DFT results

Ni₂RuSi₆ [P3̄m1]
functional: MACE-MPA-0 (machine-learned potential)
wavenumber of the lowest-lying optical phonon at the Brillouin zone centre (negative if imaginary): 61.63 1/cm

MnPS₃ (manganese thiophosphate) [C2/m], +1.6% biaxial strain in the (001) plane
functional: LDA
max. atomic spin moment ms: 4.197 μ_B
expt.: unstrained MnPS3 (monoclinic layered, antiferromagnetic, C2/m): ordered moment 4.43 μB (for Mn, neutron powder diffraction)

cubic SrSnO3 [Pm-3m], +2% uniaxial strain along [111]
functional: rigid-ion Morse (force field)
average volume per atom: 13.6 Å³ per atom
expt.: unstrained SrSnO3 (Pnma): volume 13.07 Å³/atom (diffraction)

S₃SeSnZr [P3m1], -0.75% biaxial strain in the (0001) plane
functional: LDA
calculated band gap: 0.32 eV

CdIn₂S₄ (cadmium thioindate) [Fd3̄m]
functional: GGA-PBE
cell parameter a: 11.02 angstrom
crystal density: 4.667 g/cm3
nearest-neighbor distance averaged over all atoms: 2.595 angstrom
expt.: a = 10.82 Å, density 5 g/cm³

Bi₂InSbTe₆, sheet
functional: r²SCAN+D3(BJ)
remark: doubtful
conduction band minimum below the vacuum level: 4.53 eV

Cd₆S₃SeTe₂ [P3m1]
functional: PET-OMAD-S (machine-learned potential)
bulk modulus: 50 GPa

BiSbSeTe₂ [Cm], +3% biaxial strain in the (001) plane
functional: PBE+D3(BJ)
average volume per atom: 32.2 Å³ per atom

Pb2TiSnO6 [P4mm], +1% uniaxial strain along [001]
functional: TPSS
calculated band gap: 1.72 eV

NiPdSi₄Ti₂ [Pm], +3.6% uniaxial strain along [001]
functional: r²SCAN
average DOS within approximately ±0.2 eV of the Fermi level: 0.457 states/eV per atom

Bi₂Co₂TiZr [P4̄m2]
functional: GGA-PBEsol
wavenumber of the lowest-lying optical phonon at the Brillouin zone centre (negative if imaginary): 72.30 1/cm

Co3N4 [Fd-3m]
functional: GGA-PBE
average volume per atom: 8.8 Å³ per atom

alpha-disodium disulfide [P6̄2m]
functional: GGA-PBE
average volume per atom: 22.9 Å³ per atom
expt.: NaS (R-3m): volume 26.23 Å³/atom (diffraction)

Al₄Ga₂NSb₅ [P3m1]
functional: GGA-PBEsol
formation energy: 0.04 eV/atom

Pt3Ni3GeSi2 [I-4m2]
functional: GGA-PBE
remark: doubtful: it includes the strain energy of another functional's geometry
formation energy: -0.46 eV/atom

As₂GaIn [P3m1], -3% biaxial strain in the (10-10) plane, other dimensions held
functional: PET-OMat-S (machine-learned potential)
wavenumber of the lowest-lying optical phonon at the Brillouin zone centre (negative if imaginary): 33.35 1/cm

Al₄CdO₈Zn [Cm]
functional: GGA-PBEsol
calculated lowest direct bandgap: 1.984 eV

Cl₃P₃Sb₂V₂ [Pmm2], at 1 GPa
functional: AM05
average DOS within approximately ±0.2 eV of the Fermi level: 0.724 states/eV per atom
spin polarisation near the Fermi level: 36.34 %
max. atomic spin moment ms: 1.734 μ_B

A15 CoV₃
functional: GGA-PBE
remark: doubtful
average DOS within approximately ±0.2 eV of the Fermi level: 0.754 states/eV per atom

Hf2Sn2S3Se5, sheet
functional: MACE-MPA-0 (machine-learned potential)
formation energy: -0.91 eV/atom

CsRe2P2 [I4/mmm]
functional: r²SCAN
average DOS within approximately ±0.2 eV of the Fermi level: 0.655 states/eV per atom

AuIn₃Sn [Cm]
functional: GGA-PBEsol
average DOS within approximately ±0.2 eV of the Fermi level: 0.372 states/eV per atom

Sr2LaFe4O8 [Cmmm]
functional: r²SCAN
magnetic moment: 0.06 μB per atom

SSeZn₂ [R3̄m]
functional: LDA
average volume per atom: 16.6 Å³ per atom